Simulation summary

Formula, Space group, Case, Theory, Remark, Result, experiment
Sc2Ge2Te5, P-3m1, under biaxial strain of -1% in the (11-20) plane, r2SCAN+rVV10, -, strain perpendicular to the (11-20) plane 0.486 %, -
Fe3PbSeO8, Fdd2, -, DFT (r2SCAN), -, total magnetic moment per atom 0.31 μB per atom, -
tausonite (SrTiO3), -, uniaxial strain ∥ [110]: +1%, rigid-ion Morse (force field), -, mean atomic volume 12.1 Å3/atom, unstrained SrTiO3 (Pm-3m): volume 11.91 Å³/atom (diffraction)
CrVSb2, P-3m1, -, DFT-PBEsol, -, ΔHf 0.08 eV/atom, -
Al4PN2Sb, Pmm2, -, DFT-PBE, -, mean density of states in a window of roughly ±0.2 eV centred on EF 0.134 states/eV per atom, -
ordered Si0.5Ge0.125Sn0.375, Cmm2, -, DFT (r2SCAN), -, mean density of states in a window of roughly ±0.2 eV centred on EF 0.016 states/eV per atom, -
ordered LuIn0.5Ga0.5O3, P-6m2, -, DFT-PBEsol, -, mean atomic volume 12.6 Å3/atom, -
Sr2RuNbO6, P4/mmm, uniaxial strain ∥ [001]: +1%, DFT-PBEsol, -, average lateral strain -0.260 %, -
ordered In0.25Sc0.25Al0.5N, P3m1, under 9 GPa pressure, hybrid DFT (HSE06), -, calculated lowest direct band-gap energy E_dir 2.823 eV, -
ordered AlP0.25As0.5Sb0.25, Pmm2, -, PET-OMAD-S (machine-learned potential), -, bulk modulus 66 GPa, -
ordered Sn0.5Si0.5O2, I41md, under biaxial strain of +2.4% in the (001) plane, HSE06@PBE, -, calculated bandgap energy 4.20 eV, -
bismite (Bi2O3), -, under biaxial strain of +3% in the (010) plane, CHGNet 0.3.0+D3(BJ) (machine-learned potential), doubtful: it relaxed to a cell whose proportions differ from the given one's by over 8%, strain energy 8.606 meV/atom; mean in-plane stress σ∥ (positive = tensile) 2.883 GPa, -